DFT results

InTe in R3m, sheet, 1 layer
functional: vdW-DF-cx
formation energy per atom: -0.23 eV/atom

GaInSb2 in P3m1, no. 156
functional: PET-OMat-S+D3(BJ) (machine-learned potential)
formation energy per atom: -0.03 eV/atom

Al2In4ScYN8 in Fmm2, no. 42
functional: r2SCAN
formation energy per atom: -0.68 eV/atom

W2Nb2S5Se3 in Pm, no. 6
functional: PET-OMat-S (machine-learned potential)
remark: doubtful: it includes the strain energy of another functional's geometry
formation energy per atom: -0.81 eV/atom

Si2GeSn in Cm, no. 8
functional: MS2
remark: doubtful: it includes the strain energy of another functional's geometry
formation energy per atom: 0.12 eV/atom

C54-titanium disilicide
functional: revPBE
remark: doubtful: it includes the strain energy of another functional's geometry
formation energy per atom: -0.51 eV/atom
measured: formation enthalpy -170 kJ/mol (give or take 0.029, by high-temperature calorimetry)

InAl5N2P4 in Pm, no. 6
functional: MACE-MPA-0 (machine-learned potential)
formation energy per atom: -0.60 eV/atom

ScYAs2 in P4/mmm, no. 123
functional: PET-MAD-S 1.6 (machine-learned potential)
formation energy per atom: -1.68 eV/atom

ZrHf3O8 in P1, no. 1
functional: MACE-MPA-0+D3(BJ) (machine-learned potential)
formation energy per atom: -3.73 eV/atom

InGaSe2 in P3m1
functional: PET-OMat-S+D3(BJ) (machine-learned potential)
formation energy per atom: -0.50 eV/atom

InGd3N in Pm-3m, no. 221
functional: PET-OMat-S (machine-learned potential)
formation energy per atom: -0.99 eV/atom

Ga9RbCs2 in I-4m2, no. 119
functional: PBE
formation energy per atom: -0.16 eV/atom